First-principles data

Calculations on hexagonal Ga2S3 (P61) (+2% biaxial strain in the (0001) plane) with hybrid DFT (HSE06) yield a computed smallest direct gap of 2.911 eV. Measurements on unstrained Ga2S3 (monoclinic, Cc) find a band gap of 3.05 eV (single crystal, 300 K, thermoreflectance). With hybrid DFT (HSE06), we obtain for PtS (P42/mmc) (+2.25% shear strain between [110] and [001]) a computed smallest direct gap of 1.761 eV. Measurements on PtS (tetragonal, B17, P42/mmc) find a band gap of 0.64 eV (polycrystal, thermal gap, p-type). Calculations on RbTl2NbSe4 (I-42m) (at 3 GPa) with r²SCAN+rVV10 yield a computed smallest direct gap of 1.758 eV. Calculations on LaBiCu2O2Te2 (P4mm) with TASK yield a computed smallest direct gap of 0.762 eV. With AM05, we obtain for Na2SrOsO6 (Fm-3m) a computed smallest direct gap of 0.933 eV. Calculations on Co2SbAsSe2 (P21) with hybrid DFT (HSE06) yield a computed smallest direct gap of 1.474 eV. Calculations on K2HgSiSSe3 (Cm) with hybrid DFT (HSE06) yield a computed smallest direct gap of 2.027 eV. Calculations on Cd2GaBiO6 (R3) (on the lattice of Cd2AlBiO6) with DFT (LDA) yield a computed smallest direct gap of 0.328 eV.